| Compound | Space group | System | Theory | Remark | Result | experimental value |
|---|---|---|---|---|---|---|
| wurtzite SiC | - | P<sub>Si</sub> defect, 6.25% P | DFT (PBE) | - | calculated maximum gap around the Fermi energy 2.266 eV; calculated energy of the lowest unoccupied state relative to the highest occupied state 0.000 eV | undoped SiC (2H, P63mc): band gap 3.2 eV |
| Al<sub>2</sub>CS | P3m1, no. 156 | (11-20) face, 3.4 Å film | PET-MAD-S 1.6+D3(BJ) (machine-learned potential) | - | surface energy 1.17 J m⁻² | - |
| Na<sub>2</sub>NiAlF<sub>7</sub> weberite | - | Li<sub>i</sub><sup>0</sup> defect, 44-atom cell | DFT (PBEsol) | - | total magnetization of the cell 7 Bohr magnetons; largest local spin magnetic moment μ<sub>spin</sub> 1.506 Bohr magnetons | - |
| Mo3SnS8 | P-6m2 | neutral Mo vacancy (site 2 of 2), 36-atom cell | r2SCAN+D3(BJ) | - | density of states N(E) averaged over approximately E<sub>F</sub> ± 0.4 eV 0.114 states/eV per atom | - |
| ScAl5N6 | R3 | Zn substituting for Sc, 1 in 4 | DFT (LDA) | - | total magnetization of the cell 0.996 Bohr magnetons; largest local spin magnetic moment μ<sub>spin</sub> 0.218 Bohr magnetons | - |
| Mg<sub>2</sub>Mn<sub>3</sub>O<sub>8</sub> | C2/m, no. 12 | - | TPSS | - | largest local spin magnetic moment μ<sub>spin</sub> 2.760 Bohr magnetons | - |
| CsVBr<sub>3</sub> | P6<sub>3</sub>/mmc, no. 194 | (11-20) face, 14.9 Å film | hybrid DFT (HSE06) | not the ground state | electron affinity (EA) 2.23 eV | - |
| A15 Mo<sub>3</sub>Ir | - | - | DFT (LDA) | - | density of states N(E) averaged over approximately E<sub>F</sub> ± 0.4 eV 1.078 states/eV per atom | - |
| corundum-type Ti2O3 | R-3c | - | DFT (PBE) | doubtful | density of states N(E) averaged over approximately E<sub>F</sub> ± 0.4 eV 0.500 states/eV per atom | - |
| MoAl<sub>5</sub> | C2/c, no. 15 | Pb<sub>Al</sub> defect (next to 10 Al and 2 Mo), 1 in 30 | DFT (r2SCAN) | - | energy of substitution 2.65 eV | - |
| Pt2GeSi | Pmc21 | (010) surface, 12.2 Å film | DFT (PBE) | - | density of states N(E) averaged over approximately E<sub>F</sub> ± 0.2 eV 0.446 states/eV per atom | - |
| ordered Sn<sub>0.75</sub>Si<sub>0.25</sub>O<sub>2</sub> | P2, no. 3 | - | DFT (r2SCAN) | - | calculated density 6.609 g/cc; mean nearest-neighbour (NN) spacing 1.895 Å; lattice parameter a 4.574 Å; lattice parameter b 5.577 Å; c 5.048 Å; conventional unit cell angle β 91.77 deg | - |
| Li<sub>5</sub>Al<sub>4</sub> | P-3m1, no. 164 | - | DFT (PBEsol) | - | lattice parameter a 4.427 Å; c 8.353 Å | - |
| Ga2Al2P3As | Pmm2 | neutral Al vacancy, 32-atom cell | PBE+D3(BJ) | doubtful: the moment doesn't fit the electron count, so bands are partly filled on this k-mesh | total magnetization of the cell 1.852 Bohr magnetons; largest local spin magnetic moment μ<sub>spin</sub> 0.135 Bohr magnetons | - |
| TiTaC | Imma, no. 74 | Nb<sub>Ti</sub> defect, 1 in 8 | DFT (PBEsol) | doubtful: the average over energy may be far from the value at the Fermi level itself, and can even change the other way | density of states N(E) averaged over approximately E<sub>F</sub> ± 0.4 eV 0.588 states/eV per atom | - |
| InBi | P4/nmm, no. 129 | (001) face, 19.5 Å film | DFT (PBE) | doubtful | density of states N(E) averaged over approximately E<sub>F</sub> ± 0.2 eV 0.288 states/eV per atom | - |
| cubic BaZrO3 | Pm-3m | - | DFT (PBEsol) | - | lattice parameter a 4.183 Å; calculated density 6.275 g/cc; mean nearest-neighbour (NN) spacing 2.265 Å; average distance between Zr and its 6 nearest neighbours 2.091 Å | a = 4.193 Å (cubic perovskite), density 6.26 g/cm³ (pycnometry) |
| ordered In<sub>0.5</sub>Ga<sub>0.5</sub>P | Cm, no. 8 | P<sub>i</sub><sup>0</sup> defect, 36-atom cell | DFT (PBE) | - | largest atomic shift in the host crystal 1.226 Å | - |
| Sn2Si3CGe4 | Imm2 | (010) surface, 7.9 Å film | DFT (r2SCAN) | - | calculated bandgap 0.00 eV | - |
| Zr2S3Se | P-3m1 | neutral S vacancy (site 2 of 3), 36-atom cell | PBE+D3(BJ) | - | average outward displacement of the defect's nearest neighbors 0.335 Å; largest atomic shift in the host crystal 0.353 Å | - |
| layered hexagonal AlN | - | (10-10) face, 14.3 Å film | HSE06@PBE | - | calculated minimum direct band gap 2.873 eV | AlN (F-43m): smallest direct gap 5.93 eV (film, spectroscopic ellipsometry) |
| ordered Sc<sub>0.5</sub>In<sub>0.5</sub>N | P4/mmm, no. 123 | (110) face, 4.6 Å film | DFT (PBEsol) | - | ionization energy 3.88 eV | - |
| epsilon-InSe | P-6m2 | sheet, 1 layer | DFT (r2SCAN) | - | electron affinity (EA) 4.25 eV | InSe (layered, R3m): electron affinity 4.45 eV (few layers) |
| GeSb<sub>2</sub>Se<sub>2</sub>Te<sub>2</sub> | R-3m, no. 166 | (10-11) face, 11.0 Å film | DFT (PBEsol) | - | mean nearest-neighbour (NN) spacing 2.713 Å; separation of the film's two opposite outermost atomic planes 11.03 Å; smallest interatomic separation 2.509 Å | - |
| MgTiO<sub>3</sub> | - | thin film exposing the (0001) face, about 9 Å thick | DFT (PBE) | - | electron affinity (EA) 2.02 eV | - |
| Cu2CaO2 | I41/amd | N substituting for O, 25% N | DFT (r2SCAN) | - | total magnetization of the cell 0.992 Bohr magnetons; largest local spin magnetic moment μ<sub>spin</sub> 0.194 Bohr magnetons | - |
| HfSnSi<sub>2</sub>O<sub>8</sub> | I-4m2, no. 119 | Sb<sub>Si</sub> defect (site 2 of 2), 1 in 6 | DFT (PBEsol) | - | calculated maximum gap around the Fermi energy 2.289 eV; calculated energy of the lowest unoccupied state relative to the highest occupied state 0.000 eV | - |
| In<sub>2</sub>BAs<sub>3</sub> | P3m1, no. 156 | under +3% of biaxial strain in the (0001) plane (on the ordered crystal's own axes) | WC | - | density of states N(E) averaged over approximately E<sub>F</sub> ± 0.4 eV 0.076 states/eV per atom | - |
| Zn<sub>6</sub>P<sub>3</sub>I<sub>2</sub>Br | P31m, no. 157 | - | GLLB-SC | - | conduction-band effective mass 0.25 m₀ | - |
| SnGe<sub>2</sub> | P-3m1, no. 164 | (10-11) face, 10.3 Å film, hydrogen-capped | DFT (PBEsol) | - | ionization energy 4.42 eV | - |
| ordered Zr<sub>0.5</sub>Ti<sub>0.5</sub>N | P3m1, no. 156 | N<sub>i</sub><sup>0</sup> defect, 36-atom cell, from the pure elements | PET-OMat-S (machine-learned potential) | - | formation enthalpy 2.84 eV | - |
| Pt<sub>3</sub>NiSi<sub>4</sub> | P2<sub>1</sub>/m, no. 11 | (010) face, 3.5 Å film | DFT (r2SCAN) | - | mean nearest-neighbour (NN) spacing 2.289 Å; separation of the film's two opposite outermost atomic planes 2.714 Å; smallest interatomic separation 2.262 Å | - |